Simulation summary

1. Ti5Ge3 (space group P63/mcm): DFT (PBEsol) mean atomic volume 15.7 Å³/atom [experiment: volume 16.06 Å³/atom (diffraction)]
2. TiReS2Se2 (space group Pm): DFT (PBE) density of electronic states g(E) within roughly 0.4 eV on either side of the Fermi level 0.467 states/eV per atom
3. Si2N2O (space group Cmc21), +2% uniaxial strain along [100], other dimensions held: PET-MAD-S 1.6+D3(BJ) (machine-learned potential) strain energy Es 4.390 meV per atom, σ (uniaxial, tension positive) 6.076 GPa
4. Pb6SnS7 (space group R-3), -2% uniaxial strain along [11-20]: PET-OMAD-S (machine-learned potential) strain energy Es 1.322 meV per atom, σ (uniaxial, tension positive) -0.829 GPa
5. GaAl2P2As (space group Cm): SevenNet-0 (machine-learned potential) mean atomic volume 21.7 Å³/atom
6. SnS2, sheet, +3% biaxial strain in its plane: PW91 minimum optical phonon frequency ω_min at the Γ point (imaginary modes negative) 182.5 cm-1
7. SbAlNP (space group P3m1): DFT (PBEsol) crystallographic density Dx 4.302 g/cm^3, average nearest-neighbor distance 2.182 Å, cell length a 3.343 Å, cell parameter along the c axis 15.45 Å, d_avg (Sb site to first-shell neighbours) 2.489 Å
8. TiNbN2 (space group Pmm2), on the lattice of TiWN2: vdW-DF-cx density of electronic states g(E) within roughly 0.2 eV on either side of the Fermi level 0.576 states/eV per atom, Fermi-surface average of vF 3.013 10⁵ m/s
9. Li2InMg (space group Fm-3m), at 2 GPa: r2SCAN meta-GGA mean atomic volume 17.4 Å³/atom
10. ordered Ga0.75Al0.25As0.5Sb0.5 (space group Pmm2): r²SCAN+D3(BJ) hole effective mass (harmonic mean over directions) 0.109 m₀
11. SmOCl (space group P4/nmm), +1.6% biaxial strain in the (110) plane: PET-OMat-S (machine-learned potential) mean atomic volume 18.6 Å³/atom [experiment: unstrained SmOCl (P4/nmm): volume 17.76 Å³/atom (diffraction)]
12. VSnS4 (space group P-3m1): PBE+D3(BJ) total magnetic moment per atom 0.17 μB/atom
13. TaNbCN (space group P6_3mc): PET-OMat-S (machine-learned potential) elastic stiffness constant C44 155.2 GPa
14. Fe3TeO6 (space group R3): DFT-LDA density of electronic states g(E) within roughly 0.2 eV on either side of the Fermi level 0.681 states/eV per atom, spin polarization near EF -55.44 %, largest local spin magnetic moment μ_spin 3.492 Bohr magnetons
15. ordered Cd0.25Mg0.75S0.75Te0.25 (space group P3m1): HSE06@PBE calculated band gap Eg 1.74 eV
16. ordered Sc0.75Al0.25N (space group Cmmm), -1% uniaxial strain along [001]: CHGNet 0.3.0 (machine-learned potential) minimum optical phonon frequency ω_min at the Γ point (imaginary modes negative) -124.0 cm-1
17. Zr2NbN3 (space group P-3m1), +1.2% biaxial strain in the (11-20) plane: DFT (PBE) cell length a 3.235 Å, cell parameter along the c axis 7.918 Å, crystallographic density Dx 7.423 g/cm^3, average nearest-neighbor distance 2.262 Å, d_min(Nb–first shell) 2.244 Å, d_max from Nb to its first coordination shell 2.267 Å
18. rock-salt PbS: DFT (PBEsol) crystallographic density Dx 7.759 g/cm^3, average nearest-neighbor distance 2.947 Å, cell length a 5.895 Å, avg. NN distance at the Pb site (6 neighbors) 2.947 Å [experiment: density 7.59 g/cm³ (cubic, 293 K), a = 5.91 Å (cubic)]
19. Li6CSe (space group P-6m2), at 6 GPa: DFT (PBEsol) density of electronic states g(E) within roughly 0.2 eV on either side of the Fermi level 0.107 states/eV per atom
20. SrZrPd2Sb2 (space group R3m): vdW-DF (remark: doubtful: it includes the strain energy of another functional's geometry) heat of formation -0.78 eV per atom
21. CsSb2Se4 (space group P-1): DFT (PBEsol) hole effective mass (harmonic mean over directions) 0.571 m₀
22. CoPtNi2 (space group R-3m): DFT (PBEsol) mean atomic volume 11.9 Å³/atom
23. TaAs (space group P6_3/mmc): WC mean atomic volume 17.2 Å³/atom
24. ordered Ga1.5Al0.5O3 (space group R3), +2% biaxial strain in the (0001) plane: GFN1-xTB (tight binding) mean atomic volume 10.6 Å³/atom
25. Ga4PN3 (space group P-43m): PET-MAD-S 1.6 (machine-learned potential) heat of formation -0.43 eV per atom
26. ordered PbHf0.5Zr0.5O3 (space group P4mm), +1.6% biaxial strain in the (110) plane: RPBE calculated smallest direct gap 2.570 eV
27. Mg3CdZn2S6 (space group P3m1): DFT (PBE) heat of formation -1.07 eV per atom
28. Co4AlSi (space group P-6m2): DFT (PBEsol) total magnetic moment per atom 0.00 μB/atom
29. HfNbTi2O8 (space group Cmm2): DFT (PBEsol) cell length a 6.623 Å, unit cell dimension b 6.696 Å, cell parameter along the c axis 6.083 Å, crystallographic density Dx 6.096 g/cm^3, average nearest-neighbor distance 1.977 Å, d_min(Hf–first shell) 2.059 Å
30. PtNi7Ge7Si (space group Cm), -0.8% biaxial strain in the (001) plane: DFT (PBEsol) cell length a 11.44 Å, unit cell dimension b 6.853 Å, cell parameter along the c axis 5.411 Å, crystallographic density Dx 8.944 g/cm^3, average nearest-neighbor distance 2.329 Å, d_min(Ge–first shell) 2.310 Å
31. Ca2N (space group R-3m): DFT (PBE) density of electronic states g(E) within roughly 0.2 eV on either side of the Fermi level 0.295 states/eV per atom, Fermi-surface average of vF 4.679 10⁵ m/s
32. TiNb3Ru8Al4 (space group R-3m), +2.4% biaxial strain in the (0001) plane, other dimensions held: MS2 density of electronic states g(E) within roughly 0.4 eV on either side of the Fermi level 0.267 states/eV per atom, strain energy Es 27.53 meV per atom, avg. in-plane stress (+ = tension) 12.17 GPa